Calculated properties

Crystal & Space group & System & experiment & Functional & Remark & Result \\
\hline
tetragonal W$_2$Ge$_3$ & I4/mmm, #139 & - & - & PBEsol & - & mean density of states in a window of roughly ±0.2 eV centred on E$_F$ 0.511 states/eV per atom; free-carrier plasma energy averaged over all directions 4.773 eV; unscreened plasma energy in the basal plane 4.804 eV; Drude plasma frequency for light polarized along c 4.711 eV; ρ$_{0λ}$ averaged over transport directions 13.45 10⁻¹⁶ Ω m²; ρ$_{0λ}$ within the basal plane 12.09 10⁻¹⁶ Ω m² \\
fluorite-type LuH$_2$ & Fm$\bar{3}$m, #225 & +2.25% biaxial strain in the (001) plane, other dimensions held & - & r²SCAN & - & mean density of states in a window of roughly ±0.2 eV centred on E$_F$ 0.187 states/eV per atom; average Fermi velocity 7.563 10⁵ m/s; free-carrier plasma energy averaged over all directions 5.145 eV; unscreened plasma energy in the basal plane 5.162 eV; Drude plasma frequency for light polarized along c 5.113 eV; ρ$_{0λ}$ averaged over transport directions 14.36 10⁻¹⁶ Ω m² \\
rocksalt HfC & Fm$\bar{3}$m, #225 & +4.5% shear strain between [001] and [110] & - & PBE & - & mean density of states in a window of roughly ±0.2 eV centred on E$_F$ 0.141 states/eV per atom; E$_{strain}$ 13.88 meV per atom; shearing stress 7.936 GPa \\
tetragonal TiWRuAg & P4mm, #99 & - & - & r2SCAN+SOC & - & mean density of states in a window of roughly ±0.2 eV centred on E$_F$ 0.519 states/eV per atom; average Fermi velocity 3.486 10⁵ m/s \\
half-Heusler MgNiSb & - & - & - & PBEsol & - & mean density of states in a window of roughly ±0.2 eV centred on E$_F$ 0.472 states/eV per atom; average Fermi velocity 6.857 10⁵ m/s; G$_{VRH}$ 49.34 GPa; isotropic Young's modulus in the Voigt–Reuss–Hill (VRH) scheme 125.9 GPa; C$_{11}$ 160.3 GPa; C$_{12}$ 59.95 GPa \\
trigonal NbTa$_2$C$_3$ & P$\bar{3}$m1, #164 & on the lattice of HfTa2C3 & - & PBE & - & mean density of states in a window of roughly ±0.2 eV centred on E$_F$ 0.332 states/eV per atom \\
cubic NbIr$_3$ & Pm$\bar{3}$m, #221 & - & - & LDA & - & mean density of states in a window of roughly ±0.2 eV centred on E$_F$ 0.400 states/eV per atom; average Fermi velocity 6.093 10⁵ m/s \\
bcc Rb & - & - & - & rSCAN & - & mean density of states in a window of roughly ±0.2 eV centred on E$_F$ 0.875 states/eV per atom; average Fermi velocity 7.689 10⁵ m/s \\
hexagonal Hf$_2$RuC & P6$_3$/mmc, #194 & - & - & r²SCAN & - & mean density of states in a window of roughly ±0.2 eV centred on E$_F$ 0.599 states/eV per atom \\
B2 TiRu & Pm$\bar{3}$m, #221 & at 3 GPa & - & PBE & - & mean density of states in a window of roughly ±0.2 eV centred on E$_F$ 0.269 states/eV per atom; average Fermi velocity 6.434 10⁵ m/s \\
trigonal AgPdSn$_2$ & P$\bar{3}$m1, #164 & - & - & PBE & - & mean density of states in a window of roughly ±0.2 eV centred on E$_F$ 0.379 states/eV per atom; average Fermi velocity 9.429 10⁵ m/s \\
Heusler ScNi$_2$Sn & - & - & - & vdW-DF-cx & - & mean density of states in a window of roughly ±0.2 eV centred on E$_F$ 0.621 states/eV per atom; average Fermi velocity 3.732 10⁵ m/s \\
L12 ScPt3 & Pm-3m & - & - & LDA & - & mean density of states in a window of roughly ±0.2 eV centred on E$_F$ 0.635 states/eV per atom; average Fermi velocity 4.116 10⁵ m/s \\
bcc Ta & - & at 4.5 GPa & Ta (Im-3m) at ambient pressure: plasma energy = 7.2 eV (295 K, Drude fit) & PBE & - & mean density of states in a window of roughly ±0.2 eV centred on E$_F$ 1.310 states/eV per atom; average Fermi velocity 6.073 10⁵ m/s; free-carrier plasma energy averaged over all directions 8.977 eV; ρ$_{0λ}$ averaged over transport directions 4.188 10⁻¹⁶ Ω m² \\
Cr3Si-type V$_3$Co & - & on the lattice of V3Rh & - & PBEsol & - & mean density of states in a window of roughly ±0.2 eV centred on E$_F$ 0.875 states/eV per atom; maximum local spin moment 0.000 μ_B \\
Na & Im-3m & at 4 GPa & Na (bcc, Im-3m) at ambient pressure: plasma energy = 5.71 eV (optical) & WC & - & mean density of states in a window of roughly ±0.2 eV centred on E$_F$ 0.381 states/eV per atom; average Fermi velocity 11.64 10⁵ m/s; free-carrier plasma energy averaged over all directions 6.972 eV; ρ$_{0λ}$ averaged over transport directions 11.47 10⁻¹⁶ Ω m² \\
Ag & Fm-3m & +0.75% biaxial strain in the (001) plane & - & SCC-DFTB (tight binding) & - & mean density of states in a window of roughly ±0.2 eV centred on E$_F$ 0.338 states/eV per atom; average Fermi velocity 11.66 10⁵ m/s; E$_{strain}$ 0.231 meV per atom; average of the two in-plane principal stresses (tension taken as positive) 0.288 GPa \\
cubic W$_3$Nb & Pm$\bar{3}$m, #221 & - & - & r²SCAN & - & mean density of states in a window of roughly ±0.2 eV centred on E$_F$ 1.397 states/eV per atom; average Fermi velocity 3.514 10⁵ m/s; free-carrier plasma energy averaged over all directions 7.440 eV; ρ$_{0λ}$ averaged over transport directions 4.940 10⁻¹⁶ Ω m² \\
B2 WMo & - & - & - & PBEsol & - & mean density of states in a window of roughly ±0.2 eV centred on E$_F$ 0.518 states/eV per atom; average Fermi velocity 6.434 10⁵ m/s; free-carrier plasma energy averaged over all directions 7.698 eV; ρ$_{0λ}$ averaged over transport directions 6.964 10⁻¹⁶ Ω m² \\
CsCl-type RhAl & - & at 3 GPa & - & r²SCAN & - & mean density of states in a window of roughly ±0.2 eV centred on E$_F$ 0.240 states/eV per atom; average Fermi velocity 5.583 10⁵ m/s \\
orthorhombic LuNiC$_2$ & Amm2, #38 & on the lattice of LaNiC2 & - & PBE & - & mean density of states in a window of roughly ±0.2 eV centred on E$_F$ 0.286 states/eV per atom; average Fermi velocity 4.256 10⁵ m/s \\
tetragonal Ag$_2$InGa & P4/mmm, #123 & - & - & PBE+SOC & - & mean density of states in a window of roughly ±0.2 eV centred on E$_F$ 0.336 states/eV per atom \\
Sr2CaN2 & I4/mmm & - & - & r²SCAN & - & mean density of states in a window of roughly ±0.2 eV centred on E$_F$ 0.576 states/eV per atom \\
LaAlSi & P-6m2 & on the lattice of SrAlSi & - & PBEsol & doubtful & mean density of states in a window of roughly ±0.2 eV centred on E$_F$ 0.295 states/eV per atom \\